{"formula": "SnSi3", "sg": "R3m", "case": "(11-20) surface, 6.1 Å film, hydrogen-capped", "xc": "PBEsol", "calculated direct band gap [eV]": 1.373}
{"formula": "Li2AgCl3", "sg": "Immm", "case": "(010) surface, 7.9 Å film", "xc": "PBE", "calculated direct band gap [eV]": 3.157}
{"formula": "PbTiBr₆", "sg": "R3", "case": "2D sheet, 2L", "xc": "LDA", "calculated direct band gap [eV]": 1.398}
{"formula": "α-quartz SiO₂", "case": "(0001) facet, 7.3-Å-thick slab", "experimental value": "bulk SiO2 (P42/mnm): optical gap 8.75 eV (single crystal, 290 K, optical absorption threshold)", "xc": "PBE0@PBE", "calculated direct band gap [eV]": 6.352}
{"formula": "SnGe", "sg": "P6₃mc", "case": "(101̄0) facet, film thickness: 7.4 Å, termination: H", "xc": "LDA", "calculated direct band gap [eV]": 0.811}
{"formula": "CaF₂", "case": "(010) thin film, ≈7 Å thick, F → H substitution at the outermost F sites", "xc": "HSEsol", "calculated direct band gap [eV]": 5.664}
{"formula": "PbSe", "sg": "Cmcm", "case": "2D sheet, 4L", "experimental value": "bulk PbSe (rocksalt, Fm-3m): smallest direct gap 0.29 eV (300 K)", "xc": "rev-vdW-DF2", "calculated direct band gap [eV]": 0.886}
{"formula": "InGaAlAs₃", "sg": "P3m1", "case": "(112̄0) facet, 4.2-Å-thick slab", "xc": "GLLB-SC", "calculated direct band gap [eV]": 2.896}
{"formula": "MgZnO2", "sg": "R-3m", "experimental value": "MgZnO2 (alloy, P63mc): band gap 4.5 eV (film)", "xc": "HSE06@PBE", "calculated direct band gap [eV]": 4.846}
{"formula": "GaAlNP", "sg": "P3m1", "case": "(11-20) surface, 10.6 Å film", "xc": "HSE06", "calculated direct band gap [eV]": 1.223}
{"formula": "cubic CdF₂", "case": "(110) facet, 15.2-Å-thick slab", "experimental value": "bulk CdF2 (Fm-3m): smallest direct gap 8.7 eV", "xc": "PBE0@PBE", "calculated direct band gap [eV]": 5.998}
{"formula": "InGaN₂", "sg": "Pmn2₁", "case": "(100) facet, 8.4-Å-thick slab", "experimental value": "In0.5Ga0.5N (alloy, wurtzite, P63mc): band gap 1.75 eV (film, 295 K, optical absorption)", "xc": "RPBE", "calculated direct band gap [eV]": 0.972}
{"formula": "vacancy-ordered double perovskite Rb2SnBr6", "sg": "Fm-3m", "case": "(111) surface, 18.4 Å film", "xc": "r2SCAN", "calculated direct band gap [eV]": 1.829}
{"formula": "TlBiSeTe", "sg": "R3m", "case": "(11-20) surface, 4.3 Å film", "xc": "HSEsol", "calculated direct band gap [eV]": 1.760}
{"formula": "wurtzite CdS", "sg": "P63mc", "case": "(11-20) surface, 10.3 Å film", "experimental value": "bulk CdS (hexagonal, P63mc): band gap 2.42 eV", "xc": "HSE06@PBE", "calculated direct band gap [eV]": 2.671}
{"formula": "In2GaN3", "sg": "Cmc21", "xc": "PBE0@PBE", "calculated direct band gap [eV]": 1.712}